First-principles data

When trigonal Sr3CoGe5O14 (P321) is calculated with r²SCAN, the highest spin magnetic moment among all atomic sites is 2.700 μB. When tetragonal Ga2PSb (P-4m2) (P-4m2-type order, 17% pairs of dissimilar atoms) is calculated with WC (remark: doubtful: the gap is so narrow that the bands may be crossed or inverted), the theoretical band-gap energy is 0.13 eV. When SnCdSe2 (P4/mmm) (-2.4% uniaxial strain along [001]) is calculated with GGA-PBEsol, the D(E) averaged from about 0.2 eV below to about 0.2 eV above E_F is 0.195 states/eV per atom. When α-titanium (P6_3/mmc) (+2.4% (0001) biaxial strain) is calculated with GFN1-xTB (tight binding), the energy relative to the unstrained structure is 18.16 meV per atom and the average of the two in-plane principal stresses (tension taken as positive) is 5.593 GPa. We ran GGA-PBE on monoclinic GeSi2N4 (Pm) and found that its lattice parameter along the a axis is 7.806 angstrom, its cell parameter along the b axis is 2.987 angstrom, its lattice parameter c is 7.817 angstrom, its density is 3.881 g/cc, its average nearest-neighbor distance is 1.764 angstrom and its β angle of the conventional unit cell is 119.8 °. When trigonal W3NbS4Te4 (P3m1) is calculated with PBE+D3(BJ) (remark: doubtful), the D(E) averaged from about 0.4 eV below to about 0.4 eV above E_F is 0.264 states/eV per atom. When cubic Na3Sb (Fm-3m) is calculated with GGA-PBEsol, the theoretical band-gap energy is 0.51 eV. When Na3Sb (hexagonal, P63/mmc) is measured, the band gap is 1.1 eV (n-type photocathode). We ran GFN1-xTB (tight binding) on cubic Al3GaAs4 (P-43m) (+4.5% (111) biaxial strain) and found that its energy relative to the unstrained structure is 30.79 meV per atom and its average of the two in-plane principal stresses (tension taken as positive) is 4.590 GPa. When hexagonal WReS4 (P-6m2) (at 1.5 gigapascals) is calculated with r2SCAN+rVV10, the net magnetic moment μ is 0.14 μ_B/atom. We ran GGA-PBEsol on trigonal Sn2C3Si3 (P3m1) and found that its D(E) averaged from about 0.2 eV below to about 0.2 eV above E_F is 0.207 states/eV per atom. When trigonal Ga4Al2N5Sb (P3m1) is calculated with SevenNet-0 (machine-learned potential) (remark: without LO-TO splitting), the highest Γ-point phonon frequency is 726 cm⁻¹. We ran LDA on BiNb2Ge2Sb (P4mm) and found that its D(E) averaged from about 0.2 eV below to about 0.2 eV above E_F is 0.282 states/eV per atom. When trigonal CdMgTe2 (P3m1) is calculated with PBEsol+D3(BJ), the volume is 33.0 Å³ per atom. We ran GGA-PBE on monoclinic Ga4N3F3 (C2) and found that its directionally averaged hole effective mass (harmonic mean) is 1.218 mₑ. We ran PBE+D3(BJ) on trigonal Sn3S4Se2 (P-3m1) (-0.75% (0001) biaxial strain) and found that its theoretical band-gap energy is 0.74 eV. When hexagonal WMo6C7 (P-6m2) (-1.6% (11-20) biaxial strain) is calculated with MACE-MPA-0 (machine-learned potential), the energy relative to the unstrained structure is 12.20 meV per atom and the average of the two in-plane principal stresses (tension taken as positive) is -12.05 GPa. We ran GGA-PBE on hexagonal Ta2W3N5 (P-6m2) and found that its volume is 10.6 Å³ per atom. We ran PET-OMat-S (machine-learned potential) on orthorhombic InAlAsBi (Pmm2) (with the lattice vectors of InAlAsSb) (remark: without LO-TO splitting) and found that its highest Γ-point phonon frequency is 307 cm⁻¹. When vacancy-ordered double perovskite cesium hafnium chloride is calculated with r²SCAN, the theoretical E_g (direct) is 4.675 eV. Measurements on it find an optical gap of 5.6 eV (powder, photoluminescence excitation maximum of the intrinsic 375 nm emission). We ran PET-OMat-S (machine-learned potential) on hexagonal IrCo3 (P-6m2) (-2% (0001) biaxial strain) and found that its energy relative to the unstrained structure is 14.63 meV per atom and its average of the two in-plane principal stresses (tension taken as positive) is -10.17 GPa. We ran rev-vdW-DF2 on hexagonal SnWS2Se2 (P-6m2) and found that its volume is 21.7 Å³ per atom. We ran HSE03 on an atomically thin sheet of Ga2SeS (remark: doubtful) and found that its ionisation energy is 6.61 eV. When hexagonal NaNbS2 (P6_3/mmc) is calculated with GGA-PBE, the lattice parameter along the a axis is 3.423 angstrom, the lattice parameter c is 14.17 angstrom, the density is 4.160 g/cc, the average nearest-neighbor distance is 2.585 angstrom, the minimum distance from Na to its nearest neighbors is 2.806 angstrom and the d_max from Na to its first coordination shell is 2.806 angstrom. As measured, it has a = 3.366, c = 14.52 Å (diffraction). We ran r²SCAN on CuGaS2 (Ama2) and found that its E_form is -0.67 eV per atom.